Simulation summary

Nb6RuSn (Pm-3, no. 200) by optB88-vdW => volume 18.0 Å3/atom
S5Sn4 (I4/m, no. 87), (110)-plane biaxial strain: +2.4% by optB88-vdW => volume 25.7 Å3/atom
BaN8OSi6 (Imm2, no. 44), at 9 GPa by r2SCAN+SOC => volume 11.4 Å3/atom
O3PbTi (C2/m, no. 12) by r2SCAN meta-GGA => volume 14.0 Å3/atom [measured: O3PbTi (P4mm): volume = 12.67 Å³/atom (158 K, diffraction)]
Sc6Sn2C (Fm-3m) by r2SCAN meta-GGA => volume 20.6 Å3/atom
CaRh2GaSi (I4mm), at 10 GPa by r2SCAN meta-GGA => volume 16.1 Å3/atom
SSeTe2Zn4 (Pmm2, no. 25) by DFT (PBEsol) => volume 19.9 Å3/atom
AgAu2BaCd (F222, no. 22) by DFT (PBEsol) => volume 23.9 Å3/atom
AgO2Y (C2/m, no. 12) by r2SCAN+D3(BJ)-ATM => volume 16.4 Å3/atom
AlBiInP (Pmc2_1, no. 26) by DFT (PBEsol) => volume 28.0 Å3/atom
Pd3Zn (Pm-3m, no. 221), (001)-plane biaxial strain: +1.5% by WC => volume 14.4 Å3/atom
Al2CoSi (P6_3/mmc, no. 194) by rMS-RPBEl => volume 13.4 Å3/atom
CuGe2Bi3 (Imm2) by DFT-LDA => volume 30.3 Å3/atom
AlCuTi (Imma, no. 74) by DFT (PBEsol) => volume 14.2 Å3/atom
TaW7 (P4/mmm) by DFT (PBEsol) => volume 15.9 Å3/atom
La2Mg (P4/mmm, no. 123) by AM05 => volume 31.7 Å3/atom
Hg5MgS3Se3 (P3m1, no. 156) by PET-MAD-S 1.6+D3(BJ) (machine-learned potential) => volume 26.9 Å3/atom
MoTe6TiZr (R3, no. 146) by DFT-LDA (remark: doubtful) => volume 25.6 Å3/atom
AlAsGaIn2Sb3 (P1, no. 1), (001)-plane biaxial strain: +2% by PBEsol0 => volume 29.8 Å3/atom
BaO6Ta2 (P-31m, no. 162), (11-20)-plane biaxial strain: -1.5% by r2SCAN meta-GGA => volume 15.4 Å3/atom
Sn3TaSe6Te2 (P2/m) by rVV10 => volume 28.1 Å3/atom
MnCo2Sn (Fm-3m), -3% biaxial strain in the (001) plane by DFT-LDA => volume 12.3 Å3/atom [measured: unstrained MnCo2Sn (Fm-3m): volume = 13.57 Å³/atom (diffraction)]
AsB5N2P2 (I-4m2, no. 119), uniaxial [001] strain of -1% by MACE-MPA-0 (machine-learned potential) => volume 9.7 Å3/atom
Al4As3Sb (Pmm2), at 1.5 GPa by GFN1-xTB (tight binding) => volume 22.1 Å3/atom
LuPt2Si2 (I4/mmm, no. 139) by DFT (PBEsol) => volume 16.5 Å3/atom [measured: volume = 16.67 Å³/atom (diffraction)]
In2La (Fd-3m, no. 227) by r2SCAN meta-GGA => volume 27.3 Å3/atom
Sc6Co3RuNi2 (I4mm) by SevenNet-l3i5 (machine-learned potential) => volume 15.7 Å3/atom
Si4W3 (I4/mmm, no. 139) by r2SCAN meta-GGA => volume 13.7 Å3/atom
AsCdSb (R3m, no. 160) by HSE06 hybrid DFT => volume 25.2 Å3/atom
PbPd7 (I4/mmm, no. 139) by HSE06 hybrid DFT => volume 15.8 Å3/atom
Au2MgSi2Sr (P-3m1, no. 164) by DFT (PBEsol) => volume 19.8 Å3/atom
pyrite-type PdSe2, (001)-plane biaxial strain: +1.5% by DFT (PBEsol) => volume 19.6 Å3/atom [measured: unstrained PdSe2 (Pbca): volume = 21.20 Å³/atom (diffraction)]